| Crystal | Space group | Case | Theory | Remark | Result | measured |
|---|---|---|---|---|---|---|
| wurtzite GaN co-doped with Li (4.17% of cation sites) and Zr (8.33% of cation sites) | - | zero external stress, random alloy modelled by one Ga42Zr4Li2N48 SQS | r2SCAN+rVV10 | not checked against measurements | lattice parameter a 3.216 angstrom; c lattice parameter 5.196 angstrom | - |
| neodymium-doped HfO2 in the polar Pca2_1 phase, Nd on 12.5% of cation sites with compensating V_O on 3.12% of O sites | - | zero external stress, random alloy modelled by one Hf28Nd4O62 SQS | LDA | not checked against measurements; the polar phase is strongly distorted | lattice parameter a 5.168 angstrom; lattice constant b 5.050 angstrom; c lattice parameter 5.093 angstrom | - |
| 16-formula-unit anatase TiO2 cell containing 1 Mg_Ti and 1 oxygen vacancy (V_O) | - | lowest-energy config. found, stress = 0, SG Pm, ideal anatase axes a ≤ b | LDA | not checked against measurements | lattice parameter a 3.732 angstrom; lattice parameter b 3.762 angstrom; unit cell parameter c 9.589 angstrom; V/Z 33.66 Å^3; largest absolute difference between a cell angle and 90° 0.3 ° | - |
| rs-ZnO with 8.33 cation% Ca | - | zero external stress, random alloy modelled by one Zn44Ca4O48 SQS | LDA | not checked against measurements | lattice parameter a 4.254 angstrom | - |
| B1-phase AlN with Mg occupying 8.33% and Ta occupying 4.17% of cation sites | - | zero external stress, random alloy modelled by one Al42Mg4Ta2N48 SQS | GGA-PBEsol | not checked against measurements | lattice parameter a 4.092 angstrom | - |
| HfCo2Si2 | I4/mmm | - | GGA-PBEsol | - | lattice parameter a 3.6905 angstrom; unit-cell parameter c 9.5274 angstrom | - |
| Ruddlesden-Popper Sr4Ti3O10 | - | (001) film at +2% biaxial strain, space group Aea2, the ideal Ruddlesden-Popper cell's axes a ≤ b | r2SCAN+rVV10 | not checked against measurements | lattice parameter a 3.971 angstrom; lattice parameter b 3.971 angstrom; unit cell parameter c 27.714 angstrom; V/Z 218.53 Å^3; mean angle subtended at a shared anion by adjacent octahedral cations 174.1 ° | - |
| Hf5Pd9P7 | Amm2 | a < c < b | r²SCAN | - | lattice parameter a 3.770 angstrom; lattice parameter b 26.532 angstrom; unit-cell parameter c 6.521 angstrom | a = 3.776, b = 26.382, c = 6.5 Å (diffraction, on the paper's own axes) |
| layered hexagonal (held flat) Zn0.67Mg0.33O with Sn on 2.08% of the cation sites and compensating vacancies on 2.08% of the cation sites | - | stress-free, one quasi-random Zn30Mg16SnO48 cell | GGA-PBEsol | not checked against measurements | lattice parameter a 3.445 angstrom; c lattice parameter 4.393 angstrom | - |
| wurtzite Al0.833Mg0.083Ti0.083N, 180° domain wall, (11-20) wall plane | - | {11-20} inversion domain boundary, 240 sites, one random draw of the alloy disorder | r2SCAN+rVV10 | - | unit-cell edge a of a single domain 3.144 angstrom; lattice parameter c of a single domain 4.990 angstrom | - |
| Mo3Ni2N | P4_132 | - | r²SCAN | - | lattice parameter a 6.609 angstrom | a = 6.634 Å (diffraction) |
| gallium-doped ZrO2 in the polar Pca2_1 phase, Ga on 6.25% of cation sites with compensating V_O on 1.56% of O sites | - | (001) thin film under -1% biaxial strain, one quasirandom Zr30Ga2O63 supercell | r²SCAN | not checked against measurements | lattice parameter a 5.228 angstrom; lattice constant b 5.011 angstrom; c lattice parameter 5.121 angstrom | - |